Computed values

Calculations on ZnCrF6 (R-3) with PBEsol yield a theoretical bandgap energy of 0.00 eV.
With PBEsol+DMFT, we obtain for FeCoIn (I4mm, tetragonal) a theoretical bandgap energy of 0.00 eV.
With vdW-DF-cx, we obtain for In5As2P2Sb (P1, triclinic) (P1 site ordering, fraction of unlike pairs = 44%) a theoretical bandgap energy of 0.00 eV.
In the lab, BaCu2SnS4 (phase not stated) at ambient pressure shows a band gap of 2.0 eV (approximate experimental value). Calculations on BaCu2SnS4 (I222, orthorhombic) (at 2 GPa) with HSE06 yield a theoretical bandgap energy of 1.87 eV.
Calculations on Cd5Hg2STe6 (Cm, monoclinic) (+2.4% (001) biaxial strain) with GW (G0W0 from r2SCAN) yield a theoretical bandgap energy of 0.85 eV.
In experiments on unstrained TeO3 (R-3c), the optical gap is 3.1 eV (at an unstated temperature, by diffuse reflectance). With HSE06, we obtain for TeO3 (R-3c, rhombohedral) (under uniaxial strain of -0.8% in the [0001] direction) a theoretical bandgap energy of 3.06 eV.
With PBEsol+D3(BJ), we obtain for KH2PO3Se (Cm, monoclinic) a theoretical bandgap energy of 3.90 eV.
Experiment gives N2 (Pa-3) an optical gap of 8.5 eV (film, 6 K, VUV absorption). With HSE06+D3(BJ), we obtain for N (P-1, triclinic) (at 1 GPa) a theoretical bandgap energy of 8.52 eV.
With mBEEF, we obtain for Pd4CuIn5 (P3m1, trigonal) (+1% (0001) biaxial strain) a theoretical bandgap energy of 0.00 eV.
Calculations on CrAs2Se6 (R3, rhombohedral) (+1.6% (0001) biaxial strain) with HSEsol yield a theoretical bandgap energy of 0.00 eV.
With HSE06, we obtain for Ag5F4I (I4/m, tetragonal) a theoretical bandgap energy of 1.67 eV.
With r2SCAN, we obtain for Mg2Sc6O (Fm-3m, cubic) ((001)-plane biaxial strain: -3.6%, cell clamped out of plane) a theoretical bandgap energy of 0.00 eV.
In the lab, Ne (fcc, Fm-3m) at ambient pressure shows a band gap of 21.7 eV. With rVV10, we obtain for Ne (Fm-3m) (at 4 GPa) a theoretical bandgap energy of 12.33 eV.
Calculations on C7H7ClO4 (P-1, triclinic) with OFR2 yield a theoretical bandgap energy of 2.70 eV.
When LaBr3 (P63/m) is measured, the optical gap is 5.4 eV (10 K, synchrotron luminescence excitation spectra). With r2SCAN+D3(BJ), we obtain for LaBr3 (Cmcm, orthorhombic) a theoretical bandgap energy of 3.25 eV.
With HSE06+D3, we obtain for C14H8Se2 (P21/c, monoclinic) a theoretical bandgap energy of 3.22 eV.
Calculations on NiMoF6 (R-3, rhombohedral) ([0001] axis strained by +2.4%, remaining dimensions unchanged) with evGW@r2SCAN yield a theoretical bandgap energy of 4.47 eV.
With TPSSh, we obtain for KTlCdSiS4 (I222) a theoretical bandgap energy of 3.62 eV.
With TM, we obtain for BaSrY2O5 (P-1, triclinic) (P-1 site ordering, fraction of unlike pairs = 0%) a theoretical bandgap energy of 2.99 eV.
Calculations on CaCu3PdZn2 (Fmm2, orthorhombic) (-0.8% (001) biaxial strain) with PBEsol yield a theoretical bandgap energy of 0.00 eV.
Calculations on LaBiIn2O6 (Pmn21, orthorhombic) (-1% (010) biaxial strain) with HSE06 yield a theoretical bandgap energy of 4.10 eV.
With GW (G0W0 from HSE06), we obtain for InBN2 (R3m) a theoretical bandgap energy of 2.31 eV.
With r2SCAN+SOC, we obtain for NaFeH3 (P63/mmc, hexagonal) (parallel spin alignment) a theoretical bandgap energy of 0.00 eV.
Calculations on SrCaY4O8 (Amm2, orthorhombic) (-1.2% (001) biaxial strain) with HSE06 yield a theoretical bandgap energy of 4.59 eV.